cubic cobalt monoxide (space group Fm-3m, No. 225); MS2 (remark: the mean of the levels into which its lower symmetry splits it; the same as its TO mode, since it is a metal in this method); long-wavelength LO phonon frequency ω_LO 339 1/cm; vs experiment: zone-centre LO phonon = 542 cm⁻¹ (NaCl structure)
C15 GdIr2; LAK; Gd spin moment 7.14 μ_B
cristobalite-type BPO4 (space group I-4); r2SCAN; cohesive energy 5.94 eV atom⁻¹
LiBO2 (space group P21/c); r2SCANh; calculated smallest direct band-gap energy E_g,dir 7.18 eV; vs experiment: optical gap = 7.56 eV (vacuum-UV transmission cutoff)
Ba3P3O10Cl (space group Pca21); MS2; calculated bandgap 5.85 eV
lutetium nickel borocarbide (LuNi2B2C) (space group I4/mmm, No. 139); vdW-DF-cx; isotropic modulus of rigidity 77.0 GPa; E (polycrystalline average) 205 GPa; aggregate Poisson's ratio 0.331; single-crystal elastic constant C11 289 GPa; single-crystal elastic constant C12 174 GPa; single-crystal elastic constant C13 142 GPa; vs experiment: C11 = 293.9 GPa (77 K, ultrasonic phase method), C12 = 163.4 GPa (77 K, ultrasonic phase method)
HT-lithium cobaltate; PBE+D3; highest zone-centre mode frequency (LO/TO splitting included) 629 1/cm
C15 ZrCr2; r2SCAN; cohesive energy 4.10 eV atom⁻¹
KSb (space group P21/c, No. 14); HSE06, corrected for spin-orbit coupling; calculated smallest direct band-gap energy E_g,dir 1.15 eV; vs experiment: band gap = 0.9 eV
L21 Mn2VAl; PBE; volume 12.3 Å³ per atom
NiSO4·H2O (space group C2/c); PET-OMat, Reuss's bound at 300 K, on a structure that the potential relaxed and DFT didn't; incompressibility 54 GPa; vs experiment: bulk modulus = 60 GPa (monoclinic kieserite type (alpha), high-pressure crystallography)
AlCl3 (space group C2/m); RPBE; formation enthalpy -1.47 eV atom⁻¹; vs experiment: formation enthalpy = -704.2 kJ/mol, or -1.825 eV/atom (298.15 K)
silver(I) iodide (AgI) (space group F-43m, No. 216); r2SCAN+rVV10, corrected for spin-orbit coupling; calculated bandgap 1.53 eV; vs experiment: band gap = 2.8 eV (zincblende)
CsInCl3 (space group I4/m, No. 87); PBEsol; volume 31.1 Å³ per atom
calcite-type manganese(II) carbonate; optB88-vdW; incompressibility 106 GPa; vs experiment: bulk modulus = 114 GPa (rhodochrosite)
spinel cadmium ferrite, DFT+U geometry obtained with the r2SCAN functional; G0W0 from r2SCAN; calculated smallest direct band-gap energy E_g,dir 2.84 eV; vs experiment: CdFe2O4 (alloy, Fd-3m): smallest direct gap = 2.1 eV (film, 130 nm, optical absorption)